Calculated properties

Compound & Space group & Case & Theory & Remark & Result & lab value \\
\hline
ZnIr$_{2}$Sc$_{3}$ & P4/mmm & - & PET-OMat-S (machine-learned potential) & - & bulk modulus 122 GPa & - \\
AlGaN2 & P3m1 & P3m1 order with 12% unlike pairs & WC & doubtful: it includes the strain energy of another functional's geometry & energy difference ΔE with respect to the P3m1 arrangement having 25% dissimilar-atom pairs -0.302 meV per atom & - \\
ordered GeTe$_{0.5}$S$_{1.5}$ & C2 & -1% uniaxial strain parallel to [010] & revTPSS & - & atomic volume 25.1 Å3/atom & - \\
CuMoTi$_{6}$ & Pmmm & - & BEEF-vdW & - & DOS within ~0.2 eV of E$_{F}$ 1.345 states/eV per atom & - \\
ordered CdS$_{0.5}$Se$_{0.5}$ & P3m1 & [11-20]–[1-100] shear strain: +1.12% & HSE06@PBE & - & theoretical E$_{gap}$ 1.48 eV & - \\
Al$_{3}$N$_{2}$P & Cmc2$_{1}$ & - & DFT-r2SCAN & - & theoretical E$_{gap}$ 3.03 eV & - \\
BeCd$_{5}$S$_{3}$Se$_{3}$ & P3m1 & - & PET-MAD-S 1.6 (machine-learned potential) & without LO-TO splitting & ω$_{max}$(Γ) 594 cm-1 & - \\
C$_{14}$H$_{16}$Cl$_{2}$N$_{2}$O$_{6}$ & P-1 & at 8 gigapascals & r²SCAN+D3(BJ)-ATM & - & atomic volume 7.4 Å3/atom & C14H16Cl2N2O6 (P-1) at ambient pressure: volume = 9.91 Å³/atom (180 K, diffraction) \\
Ta3W2Al6 & Cmmm & - & optB88-vdW & doubtful: it includes the strain energy of another functional's geometry & enthalpy of formation -0.07 eV/atom & - \\
Al$_{2}$Ga$_{5}$P$_{4}$Sb$_{3}$ & R3m & (10-10) in-plane biaxial strain of -1.2% & PET-OMAD-S (machine-learned potential) & - & atomic volume 23.3 Å3/atom & - \\
CaLaIrCo & Amm2 & - & PET-OMat-S (machine-learned potential) & - & bulk modulus 54 GPa & - \\
HfAl$_{2}$CdO$_{6}$ & P-6m2 & - & mBEEF & - & theoretical E$_{gap}$ 0.00 eV & - \\
AlNaTe$_{2}$ & I-42d & - & PET-OMat-S (machine-learned potential) & doubtful: it relaxed to a cell whose proportions differ from the given one's by over 8% & enthalpy of formation -0.69 eV/atom & - \\
Pt$_{3}$Fe$_{3}$Nb$_{2}$ & Pmmm & - & BLYP & - & DOS within ~0.2 eV of E$_{F}$ 0.621 states/eV per atom; electron spin polarization in an energy window around E$_{F}$ -68.37 %; maximum local spin moment 2.259 Bohr magnetons & - \\
BeNa2GeS4 & I-4 & on the lattice of BeAg2GeS4 & DFT-HSE06 & - & mean nearest-neighbour (NN) spacing 2.227 Å; ⟨d⟩ from the Na site to its 4 NNs 2.613 Å & - \\
Pt$_{2}$SnS$_{2}$Se$_{4}$ & P3m1 & - & rev-vdW-DF2 & - & DOS within ~0.2 eV of E$_{F}$ 0.139 states/eV per atom & - \\